{"compound": "SrPd2CdAl", "space_group": "I-4m2", "method": "r²SCAN", "formation energy per atom [eV atom⁻¹]": -0.58}
{"compound": "hexagonal RbICl2 (rubidium dichloroiodate)", "space_group": "P63/mmc", "method": "HSE", "formation energy per atom [eV atom⁻¹]": -1.19, "lab value": "RbICl2 (Pnma): formation enthalpy -491.3 kJ/mol (powder, reaction calorimetry with aqueous silver nitrate)"}
{"compound": "cubic SbGaH6", "space_group": "Fm-3m", "method": "SevenNet-0 (machine-learned potential)", "formation energy per atom [eV atom⁻¹]": 0.29}
{"compound": "rhombohedral GaB4P5", "space_group": "R3m", "method": "PET-OMat-S (machine-learned potential)", "formation energy per atom [eV atom⁻¹]": -0.26}
{"compound": "tetragonal La-Au compound La3Au2", "space_group": "P4/mbm", "method": "WC", "remark": "doubtful: it includes the strain energy of another functional's geometry", "formation energy per atom [eV atom⁻¹]": -0.60}
{"compound": "monoclinic GeS3", "space_group": "P21/m", "method": "r2SCAN+rVV10", "formation energy per atom [eV atom⁻¹]": -0.15}
{"compound": "monoclinic hafnium zirconium oxide Hf2ZrO", "space_group": "Cc", "method": "MACE-MPA-0 (machine-learned potential)", "formation energy per atom [eV atom⁻¹]": -1.44}
{"compound": "monoclinic copper nickel cobalt oxide CuNiCo2O4", "space_group": "P2/m", "method": "DFT-LDA", "remark": "doubtful: it includes the strain energy of another functional's geometry", "formation energy per atom [eV atom⁻¹]": -1.14}
{"compound": "Hf3ZrSe3Te5", "space_group": "P3m1", "method": "DFT-LDA", "remark": "doubtful: it includes the strain energy of another functional's geometry", "formation energy per atom [eV atom⁻¹]": -1.00}
{"compound": "hexagonal U-Ag-Al compound UAgAl", "space_group": "P63/mmc", "method": "SevenNet-l3i5 (machine-learned potential)", "formation energy per atom [eV atom⁻¹]": 0.00}
{"compound": "NbCo3Al2", "space_group": "P4/mmm", "method": "RPA@r2SCAN", "formation energy per atom [eV atom⁻¹]": -0.36}
{"compound": "Pb2BiTaO6", "space_group": "P4/mmm", "method": "r²SCAN", "formation energy per atom [eV atom⁻¹]": -1.66}
{"compound": "monoclinic Hf-V-Pd compound HfVPd10", "space_group": "C2/m", "method": "r²SCAN", "formation energy per atom [eV atom⁻¹]": -0.42}
{"compound": "orthorhombic vanadium titanium rhenium sulfide V2TiReS8", "space_group": "Amm2", "method": "PET-OMat-S (machine-learned potential)", "remark": "doubtful: it includes the strain energy of another functional's geometry", "formation energy per atom [eV atom⁻¹]": -0.88}
{"compound": "tetragonal sodium nickel hydride Na2NiH4", "space_group": "I4/mmm", "method": "rMS-RPBEl", "formation energy per atom [eV atom⁻¹]": -0.10}
{"compound": "InAl2GaP3As", "space_group": "Pm", "method": "WC", "remark": "doubtful: it includes the strain energy of another functional's geometry", "formation energy per atom [eV atom⁻¹]": -0.42}